Computed values

trigonal InGa3Se4 (P3m1) | r²SCAN+D3(BJ) | mean atomic volume 25.6 Å³ per atom
NaCl-type SnSe, -0.8% biaxial strain in the (001) plane | DFT (PBE) | mean atomic volume 27.8 Å³ per atom; vs measured: unstrained SnSe (Fm-3m): volume = 27.27 Å³/atom (diffraction)
tetragonal Pb2SnTiO6 (P4mm) | DFT (PBEsol) | mean atomic volume 13.0 Å³ per atom
monoclinic ZrTiN2 (C2/m), -3% uniaxial strain along [001] | PET-MAD-S 1.6 (machine-learned potential) | mean atomic volume 10.7 Å³ per atom
triclinic LaB2O4Cl (P-1) | DFT (PBEsol) | mean atomic volume 13.3 Å³ per atom; vs measured: volume = 13.53 Å³/atom (diffraction)
rhombohedral BiRuO3 (R3c), +1% biaxial strain in the (11-20) plane | DFT (PBEsol) | mean atomic volume 11.9 Å³ per atom
Mg3ZnO4 (R-3m), +1% uniaxial strain along [0001] | PBE+D3(BJ) | mean atomic volume 9.5 Å³ per atom
rock-salt ZrC (Fm-3m), at 10 GPa | DFT (PBE) | mean atomic volume 12.5 Å³ per atom; vs measured: ZrC (Fm-3m) at ambient pressure: volume = 12.98 Å³/atom (298 K, diffraction)
monoclinic Li2Pt7Pd7 (Cm), +1.6% biaxial strain in the (010) plane | PET-OMat-S (machine-learned potential) | mean atomic volume 15.3 Å³ per atom
monoclinic Pb2MgMoO6 (C2/m) | DFT (PBE) | mean atomic volume 12.9 Å³ per atom
rhombohedral ZnRuP2 (R3m), +0.8% biaxial strain in the (0001) plane | PET-OMat-S (machine-learned potential) | mean atomic volume 19.2 Å³ per atom
cubic Rb3Bi (Fm-3m), at 2 GPa | DFT (PBE) | mean atomic volume 41.2 Å³ per atom
monoclinic TaPtS4 (P2/m) | PBE+D3(BJ) | mean atomic volume 19.1 Å³ per atom
cubic GaPb3 (Fm-3m) | DFT (PBE) | mean atomic volume 29.5 Å³ per atom
MoWSe2Te2 (P-6m2) | rev-vdW-DF2 | mean atomic volume 22.9 Å³ per atom
orthorhombic HfMoO4F2 (Pmmm) | DFT (PBE) | mean atomic volume 15.8 Å³ per atom
HfSTe (P3m1) | PBE+D3(BJ) | mean atomic volume 25.1 Å³ per atom
trigonal GaAlBi2 (P3m1) | DFT (PBE) | mean atomic volume 33.9 Å³ per atom
wurtzite AlN (P63mc) | PBE+D3 | mean atomic volume 10.5 Å³ per atom; vs measured: volume = 10.43 Å³/atom (diffraction)
monoclinic MnVO3F2 (P21/m) | PBE+U | mean atomic volume 13.9 Å³ per atom
hexagonal WAsBr (P-6m2) | rev-vdW-DF2 | mean atomic volume 19.9 Å³ per atom
rhombohedral LuNaO2 (R-3m), at 1.5 GPa | PET-MAD-S 1.6+D3(BJ) (machine-learned potential) | mean atomic volume 15.6 Å³ per atom
FeNiSi2 (Pmn21), -4.5% biaxial strain in the (001) plane | DFT (PBEsol) | mean atomic volume 11.0 Å³ per atom
monoclinic In2Ga3AlN6 (Cm) | GFN1-xTB (tight binding) | mean atomic volume 14.1 Å³ per atom
MnFe6Pt (Cmmm), at 1.5 GPa | DFT (PBE) | mean atomic volume 12.1 Å³ per atom
tetragonal Nb2CN (P4/mmm), -1% biaxial strain in the (001) plane | PET-OMAD-S (machine-learned potential) | mean atomic volume 10.6 Å³ per atom
MgZnNI (R3m) | DFT (PBE) | mean atomic volume 17.5 Å³ per atom
Cd5SeTe4 (R3m) | Stillinger-Weber (force field) | mean atomic volume 32.7 Å³ per atom
monoclinic VSeO4 (P21/c), no spin | DFT (PBEsol) | mean atomic volume 12.4 Å³ per atom
L12 MgAg3 (Pm-3m), +1% biaxial strain in the (001) plane | MACE-MPA-0 (machine-learned potential) | mean atomic volume 18.2 Å³ per atom; vs measured: unstrained MgAg3 (Pm-3m): volume = 17.34 Å³/atom (diffraction)
orthorhombic Si3GeSn2 (Imm2), +1% uniaxial strain along [010] | DFT (PBEsol) | mean atomic volume 25.0 Å³ per atom
monoclinic FeTi2As2O10 (P21/c) | PBE+U | mean atomic volume 13.2 Å³ per atom